Simulation summary

When Ir2La2O7 [No. 74] is calculated with r²SCAN, the mean atomic volume is 13.0 A^3/atom.
We ran r²SCAN on the (001) surface of Th3Ni8Ge8 [I4/mmm] (no spin) and found that its WF is 4.69 eV.
When MgBaO2 [No. 152] is calculated with HSE06 with spin-orbit coupling where it matters, over all directions, the electron effective mass m* is 0.45 m_0.
We ran r²SCAN+rVV10 on Th3GdCa4TlBr23 [No. 6] and found that its mean atomic volume is 29.2 A^3/atom.
We ran r²SCAN, harmonic on ordered Li2Hf0.75Ti0.25N2 [No. 156] and found that its minimum optical phonon frequency at q = 0 (r2SCAN, imaginary given as negative) is -62 cm-1, its ω_max(Γ) (r2SCAN, no LO-TO splitting) is 692 cm-1, its r2SCAN minimum phonon frequency ω_min over cell-doubling modes (< 0 if imaginary) is -87 cm-1, its wavenumber of the largest imaginary mode at the r²SCAN level (written as negative, 0 if absent) is -87 cm-1 and its maximum phonon frequency (r2SCAN) is 717 cm-1.
When TiSiS [P4/nmm] is calculated with r²SCAN+rVV10, the total magnetic moment per atom is 0.00 μ_B/atom.
When the (001) surface of Bi3Zr [No. 140] is calculated with r²SCAN+D4, the WF is 4.25 eV.
When the (110) surface of Ca2MgScAlSiS8 [P21/m] is calculated with r²SCAN, the surface energy is 0.71 J/m2.
We ran PBEsol on LaCoAl [C2/m] and found that its formation enthalpy is -0.40 eV atom⁻¹.
Experimentally, CuInSe2 (I-42d) has a shear modulus of 21.81 GPa (polycrystal, 295 K, from pulse-echo speeds of sound). Experimentally, CuInSe2 (chalcopyrite, I-42d) has a Young's modulus of 68.8 GPa (ultrasound). When copper indium diselenide [No. 33] is calculated with r²SCAN+rVV10, the shear modulus is 23 GPa and the Young's modulus E is 60 GPa.
We ran r²SCAN on ZrSc10Bi12SrO36 [No. 1] and found that its theoretical band gap E_g is 2.79 eV.
As measured, HgAg2GeS4 (orthorhombic) has a density of 5.629 g/cm³ (X-ray density). When HgAg2GeS4 [No. 7] is calculated with r²SCANh, the theoretical E_g^dir is 1.52 eV, the theoretical electronic band gap E_g with SOC included is 1.50 eV, the ρ is 5.54 g/cm3 and the formation energy with respect to competing phases is -11 meV atom⁻¹.
When C12As4N12BrF31 [No. 1] is calculated with HSE06+D3, the theoretical E_g^dir is 4.84 eV.
When cubic antiperovskite Mg3SbN is calculated with r²SCAN+rVV10, the mean atomic volume is 16.2 A^3/atom.
We ran r²SCAN on the (110) surface of GaFeRh2 [No. 225] and found that its E_ads(O) from r2SCAN is 0.12 eV.
We ran r²SCAN on VScC2 [No. 166] and found that its formation enthalpy is -0.57 eV atom⁻¹.